L21 VRu2Ga | HISS (remark: doubtful) | calculated smallest direct gap: 1.601 eV
TiP-type zirconium monoarsenide, at p = 5 GPa | r²SCAN | phonon-limited resistivity at 300 K: 31.7 μΩ cm; vs lab value: ZrAs (P63/mmc) at ambient pressure: resistivity 393 μΩ cm (powder, 300 K, four-lead)
scandium tantalate (ScTaO4) in I41/amd | GGA-PBEsol (remark: without LO-TO splitting) | highest zone-center phonon: 942 cm⁻¹
Sr2PtH4 in I4/mmm | GGA-PBEsol | volume: 14.1 Å³ per atom
In2Al2N3As in Pmm2, lattice fixed to that of Ga2Al2N3As | r²SCAN | mean distance to the nearest neighbour: 1.968 Å | mean distance from the In site to its first shell of neighbours: 2.083 Å
ZnSiN2 in I-42d, -1.2% biaxial strain in the (001) plane | GGA-PBEsol | long-wavelength refractive index (mean over directions): 2.282 | birefringence (extraordinary less ordinary index): -0.024; vs lab value: ZnSiN2 (Pna21): refractive index 2.18 (film, at 676.4 nm, in the basal plane, TM guided mode, assumed to be n_y)
potassium niobate (KNbO3) in P4mm, -1% uniaxial deformation along [001] | GGA-PBEsol | energy relative to the unstrained cell: 0.561 meV/atom | uniaxial stress, positive in tension: -1.438 GPa
ordered Sc0.2Al0.8N in I-4m2 | GGA-PBEsol | bulk modulus: 187 GPa
AgAlSe2O8 in C2/m | PET-MAD-S 1.6 (machine-learned potential) (remark: without LO-TO splitting) | highest zone-center phonon: 966 cm⁻¹
Zr2PtS6 in P-3m1 | rVV10 | calculated band gap: 0.52 eV
Bi3SbS3Te3 in Pm | HSE06+D3(BJ) | calculated smallest direct gap: 0.584 eV
lead hafnate (PbHfO3) in P21/m | r²SCAN | lattice constant a: 5.341 Å | lattice constant b: 3.427 Å | lattice constant c: 8.306 Å | density: 9.677 g/cm³ | mean distance to the nearest neighbour: 2.142 Å | β of the conventional cell: 101.8 °
BaRhAsO6 in P312, on the lattice of BaRhSbO6 | GGA-PBEsol | magnetic moment: 0.22 μB per atom
LaCo2NiCu2 in Cccm | r²SCAN | mean distance from Co to its 8 nearest neighbours: 2.509 Å
TiNbMn4 in F-43m | r²SCAN (remark: doubtful) | density of states within about 0.2 eV of the Fermi level: 0.521 states/eV per atom | spin polarisation near the Fermi level: 45.21 % | largest spin moment on one atom: 1.949 μB
tantalum pentoxide (Ta2O5) in C2/m, +2% biaxial strain parallel to (100) | r²SCAN | lattice constant a: 8.413 Å | lattice constant b: 6.900 Å | lattice constant c: 5.715 Å | density: 5.817 g/cm³ | mean distance to the nearest neighbour: 1.875 Å | shortest distance from Ta to its first shell of neighbours: 1.845 Å; vs lab value: unstrained Ta2O5 (orthorhombic): density 8 g/cm³
ordered Ga0.5Al0.5N in P3m1, at p = 12 GPa | HSE06@PBE | calculated band gap: 4.70 eV
PbZn4SeTe4 in R3m | GGA-PBEsol | hole mass (harmonic mean over directions): 0.319 m_e
wurtzite CdTe in P63mc, +3% shear strain between [11-20] and [1-100] | mBEEF | calculated smallest direct gap: 1.090 eV; vs lab value: CdTe (P63mc): band gap 1.47 eV (film, UV-Vis absorption)
LaAu2Si2 in I4/mmm | r²SCAN | volume: 19.6 Å³ per atom; vs lab value: volume 19.15 Å³/atom (diffraction)
TaNiGa in P-62m | GGA-PBEsol | elastic constant C33: 268.4 GPa | elastic constant C44: 125.4 GPa | Poisson's ratio (Hill average): 0.309 | longitudinal speed of sound in a polycrystal: 5.157 km/s | transverse speed of sound in a polycrystal: 2.712 km/s | elastic Debye temperature: 375.5 K
Mg2AsSbO6 in R-3 | GGA-PBEsol | volume: 11.8 Å³ per atom
alpha-PbO2 in Pbcn, +3.6% shear strain between [001] and [100] | GGA-PBEsol | energy relative to the unstrained cell: 2.688 meV/atom | shear stress: 1.742 GPa
Mg2CdTeSe2 in P21 | r2SCAN+D3(BJ)-ATM | mean electronic relative permittivity: 5.116 | long-wavelength refractive index (mean over directions): 2.262
AuInSn in P4/nmm | PET-OMAD-S (machine-learned potential) | formation energy: -0.12 eV per atom
YAgSi in P63mc | GGA-PBEsol | lowest optical phonon at the zone centre (negative if imaginary): 91.78 cm⁻¹
barium hafnium sulfide (BaHfS3) in R-3c | r2SCAN+D3(BJ)-ATM | volume: 24.4 Å³ per atom
CaMg7SeSTe6 in Pm | GGA-PBEsol | transverse speed of sound in a polycrystal: 1.664 km/s | elastic Debye temperature: 176.5 K
IrGe2 in P6/mmm | LAK (remark: doubtful) | mean Fermi velocity: 5.158 10⁵ m/s
SrMgAu2Zn2 in P-3m1 | LDA | density of states within about 0.2 eV of the Fermi level: 0.404 states/eV per atom
Pt2AgCu in P4mm | PET-OMAD-S (machine-learned potential) | volume: 14.5 Å³ per atom
Cs3KRb2Au3Cl3 in Cm | r2SCAN+D3(BJ) | volume: 39.9 Å³ per atom